Simulation summary

Calculations on ScHfCoZn (#99) with PBEsol yield a cell volume per atom of 16 Å³ per atom.
With PBEsol, we obtain for the (10-10) surface of AuZn5 (P-62m) (12.4 Å film) a density of electronic states g(E) within roughly 0.2 eV on either side of the Fermi level of 0.244 states/eV per atom.
Calculations on PdNiSn2 (#164) with LDA yield a calculated band gap Eg of 0.0 eV.
Calculations on Pb incorporated on the In sublattice (Pb_In) (next to 1 As and 3 P) in In2Ga4PAs5 (#156) (1/8 substitution) with r2SCAN yield a unit-cell parameter a of 4.087 Å, a c-axis lattice parameter of 20.29 Å, an average distance from the dopant site to its 4 nearest neighbors of 2.685 Å and a change in cell volume per atom of 1.123 %.
Calculations on the (101) surface of Ba3Mg2 (P4/mmm) (4.2 Å film) with HSE06 yield a work function Φ of 2.5 eV.
With PBEsol, we obtain for Mg2ZnCd2O5 (#8) an enthalpy of formation of -1.7 eV per atom.
Calculations on the (101) Ti3Sb surface (#140) (film thickness 7.0 Å) with r2SCAN yield a γ_surf of 1.6 J/m².
Calculations on Al2GeTe (#122) with SCAN (remark: doubtful: it includes the strain energy of another functional's geometry) yield an enthalpy of formation of -0.2 eV per atom.
With SevenNet-0 (machine-learned potential), we obtain for a neutral Te vacancy (V_Te) (site 2 of 5) in Hg2Zn4SeTe5 (#156) (48-atom simulation cell, with respect to the elemental phases) a defect formation enthalpy ΔHf of 1.1 eV.
Calculations on alpha-Sr2CrO4 (#139) with PBEsol yield a cell volume per atom of 13 Å³ per atom. When Sr2CrO4 (Pna21) is measured, the volume is 14.80 Å³/atom (diffraction).
With DD-r2SCANH, we obtain for hafnium trisulphide (#11) a calculated largest gap near EF of 2.236 eV and a calculated HOMO-LUMO energy gap ΔEHL of 2.236 eV. In the lab, it shows an optical gap of 1.95 eV (ZrSe3 type, diffuse reflectance spectroscopy).
Calculations on Ta incorporated on the W sublattice (Ta_W) (next to 9 Al and 3 Cu) in W2AgCuAl8 (#149) (1/6 substitution) with PET-OMat-S (machine-learned potential) yield an energy of substitution of -0.2 eV.
With HSE06, we obtain for MgPb3SnS5 (R3m) a calculated band gap Eg of 0.5 eV.
With r2SCAN+SOC, we obtain for Ga incorporated on the Zn sublattice (Ga_Zn) (next to 4 Ta and 8 Zn) in TaZn3 (#123) (1/24 substitution) (remark: doubtful: it includes the strain energy of another functional's geometry) an energy of substitution of 0.3 eV.
With MACE-MPA-0 (machine-learned potential), we obtain for RbNaTlBi (#160) an enthalpy of formation of -0.3 eV per atom.
Calculations on Au incorporated on the Zn sublattice (Au_Zn) (next to 9 Ni and 3 Zn) in Ni3Zn4 (#176) (1/16 substitution) with r2SCAN+SOC yield a density of electronic states g(E) within roughly 0.4 eV on either side of the Fermi level of 0.581 states/eV per atom.